DFT results

r2SCAN gives Gd3AlO6 (space group Cmc21) a formation energy of -3.64 eV per atom.

In experiments on YPb2 (phase not stated), the formation enthalpy is -111.7 kJ/mol (direct isoperibol calorimetry). r2SCAN predicts that the Y-Pb compound YPb<sub>2</sub> (space group I4<sub>1</sub>/amd, #141) has a formation energy of -0.50 eV per atom.

r2SCAN gives Ti6C3O2 (space group C2/m) a formation energy of -1.68 eV per atom.

r2SCAN predicts that calcium zinc germanide (Ca<sub>2</sub>Zn<sub>5</sub>Ge) (space group Cmcm, #63) has a formation energy of -0.37 eV per atom.

r2SCAN gives silver cadmium indium sulfide (AgCd<sub>2</sub>InS<sub>4</sub>) (space group I-42m, #121) a formation energy of -0.69 eV per atom.

r2SCAN predicts that mercury gallium selenide (HgGa<sub>2</sub>Se<sub>3</sub>) (space group C2/m, #12) has a formation energy of -0.51 eV per atom.

r2SCAN+rVV10 gives SrZnBi2 (space group I4/mmm) a formation energy of -0.54 eV per atom.

r2SCAN+U predicts that Mg2Nb2VO8 (space group C2/c) has a formation energy of -2.94 eV per atom.

r2SCAN predicts that Sc3Hf4N8 (space group C2/m) has a formation energy of -1.96 eV per atom.

r2SCAN predicts that SrMg9Al3 (space group C2/m) has a formation energy of -0.07 eV per atom.

vdW-DF3-opt2 gives Nb2S (space group P4/nmm) a formation energy of -0.72 eV per atom.

r2SCAN predicts that Zr5GaSn3 (space group P63/mcm) has a formation energy of -0.72 eV per atom.

Experiment gives BeS (F-43m) a formation enthalpy of -56 kcal/mol, or -1.21 eV/atom (zincblende, 298.15 K, solution calorimetry). r2SCAN gives zincblende beryllium sulfide (space group F-43m, #216) a formation energy of -1.23 eV per atom.

Experimentally, Sc5Si3 (P63/mcm) has a formation enthalpy of -719.1 kJ/mol (solute-solvent drop calorimetry at 1473 K). r2SCAN predicts that scandium silicide (Sc<sub>5</sub>Si<sub>3</sub>) (space group P6<sub>3</sub>/mcm, #193) has a formation energy of -0.81 eV per atom.

r2SCAN gives KCuZrS3 (space group Cmcm) a formation energy of -1.50 eV per atom.

r2SCAN+rVV10 gives Ag<sub>2</sub>HgSe<sub>2</sub>SnTe<sub>2</sub> (space group C2, #5) a formation energy of -0.20 eV per atom.

Measurements on NbO2 (I41/a) find a formation enthalpy of -796.2 kJ/mol (298 K). r2SCAN predicts that α-NbO2 (space group I41/a) has a formation energy of -2.79 eV per atom.

r2SCAN gives Mg<sub>7</sub>N<sub>6</sub>Si (space group Ibam, #72) a formation energy of -0.97 eV per atom.

As measured, AgMg (Pm-3m) has a formation enthalpy of -36.9 kJ/mol, or -0.1912 eV/atom (273 K, tin solution calorimetry). r2SCAN gives beta′-AgMg a formation energy of -0.21 eV per atom.

r2SCAN gives BSTa<sub>2</sub> (space group P6<sub>3</sub>/mmc, #194) a formation energy of -0.94 eV per atom.

HSE06 gives Sr2TiO(AsO4)2 (space group P21/c) a formation energy of -2.38 eV per atom.

r2SCAN gives ZrNbN (space group P4/nmm) a formation energy of -1.26 eV per atom.

r2SCAN predicts that scandium copper silicide (ScCu<sub>6</sub>Si<sub>2</sub>) (space group P-3m1, #164) has a formation energy of -0.23 eV per atom.

HSEsol predicts that silver zinc indium telluride (AgZn<sub>2</sub>InTe<sub>4</sub>) (space group I-4, #82) has a formation energy of -0.47 eV per atom.

r2SCAN gives Sc2AsS (space group R-3m) a formation energy of -1.87 eV per atom.

r2SCAN predicts that the Mg-Cu-Au compound Mg<sub>5</sub>CuAu<sub>6</sub> (space group Immm, #71) has a formation energy of -0.52 eV per atom.

In the lab, AgGaS2 (I-42d) shows a formation enthalpy of -302.8 kJ/mol (298 K, EMF). HSEsol predicts that chalcopyrite silver gallium sulfide (space group I-42d, #122) has a formation energy of -0.64 eV per atom.

Experimentally, Co2TiGa (Fm-3m) has a formation enthalpy of -216.8 kJ/mol, or -0.5617 eV/atom (powder, 298 K, high-temperature direct synthesis calorimetry). r2SCAN predicts that Co2TiGa (space group Fm-3m) has a formation energy of -0.51 eV per atom.

r2SCAN+rVV10 gives yttrium molybdenum boride (YMoB<sub>4</sub>) (space group Pbam, #55) a formation energy of -0.69 eV per atom.

r2SCAN gives Li4Ba3As4 (space group Immm) a formation energy of -1.12 eV per atom.

r2SCAN gives barium strontium molybdenum oxide (BaSrMo<sub>2</sub>O<sub>6</sub>) (space group P4/mmm, #123) a formation energy of -2.64 eV per atom.

r2SCAN+U gives lanthanum vanadium oxide (La<sub>3</sub>VO<sub>6</sub>) (space group Cmc2<sub>1</sub>, #36) a formation energy of -3.45 eV per atom.